HSE06 run on hexagonal TiNiP [P6₃/mmc, #194] finished: average volume per atom = 12.9 A^3/atom
PBEsol run on γ-KNO₃, ε_biax = +1% in the (10-10) plane finished: average volume per atom = 15.5 A^3/atom [measured: unstrained KNO3 (R3m): volume = 15.92 Å³/atom (diffraction)]
PBEsol run on tetragonal Ba₂Sr₂CuPdO₄Se₂ [I-4m2, #119] finished: average volume per atom = 19.0 A^3/atom
r2SCAN run on tetragonal Zn₂STe [P-4m2, #115] finished: average volume per atom = 23.8 A^3/atom
PET-OMat-S (machine-learned potential) run on tetragonal Nb₂RuMo₂ [I4/mmm, #139] finished: average volume per atom = 16.4 A^3/atom
PBEsol run on HfCo2Al [I4/mmm] finished: average volume per atom = 13.3 A^3/atom
HSE06 run on Ru3ZnSiGe [I4/mmm] finished: average volume per atom = 13.0 A^3/atom
PET-OMat-S (machine-learned potential) run on Au4AgSn3 [Pmm2], +1% uniaxial strain along [001] finished: average volume per atom = 23.2 A^3/atom
rigid-ion Morse (force field) run on rhombohedral Ba₃MgO₄ [R-3c, #167] finished: average volume per atom = 18.9 A^3/atom
MACE-MPA-0 (machine-learned potential) run on CsLiCd3O4 [Cm] finished: average volume per atom = 17.0 A^3/atom
PET-OMAD-S (machine-learned potential) run on trigonal SrAl₂SiSn [P3m1, #156] finished: average volume per atom = 24.6 A^3/atom
OFR2 run on tetragonal BaHN [I4mm, #107] finished: average volume per atom = 16.8 A^3/atom